Calculated properties

compound  space group  case  functional  result  measured
TaW$_2$N$_3$  P$\bar{6}$m2  -  GGA-PBE  lattice constant a 2.900 Å; lattice constant c 8.670 Å; density 15.53 g/cm³; mean distance to the nearest neighbour 2.208 Å; shortest distance between two atoms 2.203 Å  -
Cu$_2$InGaO$_4$  P$\bar{3}$m1  -  GGA-PBEsol  lattice constant a 3.129 Å; lattice constant c 11.52 Å; density 6.384 g/cm³; mean distance to the nearest neighbour 1.896 Å; shortest distance between two atoms 1.831 Å  -
ScVC$_2$  R$\bar{3}$m  -  GGA-PBE  lattice constant a 3.073 Å; lattice constant c 15.44 Å; density 4.732 g/cm³; mean distance to the nearest neighbour 2.152 Å; shortest distance between two atoms 2.110 Å  -
rock-salt lead telluride  Fm$\bar{3}$m  antimony atom occupying a lead lattice site (SbPb), sublattice concentration 1/16  GGA-PBEsol  lattice constant a 6.432 Å; mean distance from the doped site to its 6 nearest neighbours 3.124 Å; change in volume per atom -0.624 %  -
CrB-type YSi  Cmcm  -  GGA-PBE  lattice constant a 4.280 Å; lattice constant b 10.56 Å; lattice constant c 3.837 Å; density 4.481 g/cm³; mean distance to the nearest neighbour 2.728 Å; shortest distance between two atoms 2.503 Å  a = 4.251, b = 10.526, c = 3.826 Å (on the paper's own axes), density 4.53 g/cm³ (X-ray)
In$_6$AlP$_2$As$_5$  Cm  lead atom occupying an indium lattice site (PbIn) (site 1 of 6), 16.7% Pb doping  GGA-PBEsol  lattice constant a 18.62 Å; lattice constant b 4.237 Å; lattice constant c 10.47 Å; mean distance from the doped site to its 4 nearest neighbours 2.764 Å; change in volume per atom 3.178 %  -
In2GeSiO7  Cm  Cl substituting for O (site 1 of 5), 1 in 21  r²SCAN  lattice constant a 6.813 Å; lattice constant b 8.893 Å; lattice constant c 4.873 Å; mean distance from the doped site to its nearest neighbour 2.202 Å; change in volume per atom 4.783 %  -
Ta$_2$Si (ditantalum silicide)  I4/mcm  -  GGA-PBEsol  lattice constant a 6.143 Å; lattice constant c 5.044 Å  a = 6.157, c = 5.04 Å (CuAl2 type)